CHGNet 0.3.0 (machine-learned potential) run on tetragonal Sn5SSeTe3 (space group I4mm, No. 107), under biaxial strain of +2% in the (110) plane finished: mean atomic volume = 31 Å^3/atom
SevenNet-l3i5 (machine-learned potential) run on cubic LaAgO3 (space group Pm-3m, No. 221), under 5 GPa pressure finished: mean atomic volume = 13 Å^3/atom
PET-OMAD-S (machine-learned potential) run on K2SeBr6 (space group Fm-3m) finished: mean atomic volume = 31 Å^3/atom [measured: volume 30.91 Å³/atom (diffraction)]
r²SCAN+D3(BJ) run on orthorhombic SbSBr (antimony sulfobromide) (space group Pnma, No. 62) finished: mean atomic volume = 27 Å^3/atom [measured: volume 26.18 Å³/atom (diffraction)]